Computed values

We ran r²SCAN on orthorhombic AsCaPd₂ (space group Pnma) and found that its atomic volume is 18.5 Å³ per atom.
We ran r²SCAN on monoclinic FeTe₂ (space group C2/m) and found that its atomic volume is 25.4 Å³ per atom. In experiments on FeTe2 (Pnnm), the volume is 21.44 Å³/atom (diffraction).
We ran r²SCAN on orthorhombic Fe₃Ir₂Ni (space group Cmmm) and found that its atomic volume is 12.7 Å³ per atom.
We ran r²SCAN on rhombohedral NiSi₆₄ (space group R3̄m) and found that its atomic volume is 19.9 Å³ per atom.
When LaPd6Si6 (space group Ibam) is calculated with r²SCAN, the atomic volume is 15.7 Å³ per atom.
When Ag6AuGa (space group P4/mmm) is calculated with r²SCAN, the atomic volume is 17.1 Å³ per atom.
When ZnZr6N3 (space group P21/m) is calculated with r²SCAN, the atomic volume is 16.0 Å³ per atom.
We ran r²SCAN on CoZr4S8 (space group C2/m) and found that its atomic volume is 20.5 Å³ per atom.
When orthorhombic BiCdFeO₄ (space group Cmcm) is calculated with r²SCAN+U, the atomic volume is 14.8 Å³ per atom.
We ran r²SCAN on tetragonal As₄FeLa₄O₄Ru₃ (space group P4̄2m) and found that its atomic volume is 18.2 Å³ per atom.
We ran r²SCAN+rVV10 on rhombohedral CsScTe₂ (space group R3̄m) and found that its atomic volume is 35.4 Å³ per atom.
We ran r²SCAN on orthorhombic AlCaInS₄ (space group Cmcm) and found that its atomic volume is 24.2 Å³ per atom.
When Zr2GaP (space group Cmcm) is calculated with r²SCAN, the atomic volume is 19.0 Å³ per atom.
We ran r²SCAN on cubic BiPtS (space group P2₁3) and found that its atomic volume is 21.4 Å³ per atom.
When CaSc3 (space group P-6m2) is calculated with r²SCAN, the atomic volume is 28.0 Å³ per atom.
We ran r²SCAN on tetragonal FeIrLaSi₂ (space group I4̄m2) and found that its atomic volume is 17.2 Å³ per atom.
When V4Cr3Fe2 (space group P-3m1) is calculated with r²SCAN, the atomic volume is 12.7 Å³ per atom.
When triclinic C₁₀H₁₂Br₁₀S₈ (space group P1̄) is calculated with r²SCAN+rVV10, the atomic volume is 17.9 Å³ per atom. Experimentally, it has a volume of 18.07 Å³/atom (150 K, diffraction).
When triclinic C₈H₁₆Ag₂N₈Pt (space group P1̄) is calculated with r²SCAN+rVV10, the atomic volume is 10.3 Å³ per atom. In experiments on C8H16Ag2N8Pt (P-1), the volume is 10.75 Å³/atom (90 K, diffraction).
When trigonal AlLi₂Pd₃ (space group P3̄m1) is calculated with r²SCAN, the atomic volume is 13.2 Å³ per atom.
We ran r²SCAN on tetragonal Al₂CrZn (space group P4/mmm) and found that its atomic volume is 14.4 Å³ per atom.
We ran r²SCAN on monoclinic Au₃Mg₉Y (space group C2/m) and found that its atomic volume is 20.6 Å³ per atom.
We ran r²SCAN on hexagonal CNbPTi (space group P6̄m2) and found that its atomic volume is 13.1 Å³ per atom.
When orthorhombic C₁₈H₁₀FeN₆Ni (space group Pnnm) is calculated with r²SCAN+rVV10, the atomic volume is 11.1 Å³ per atom.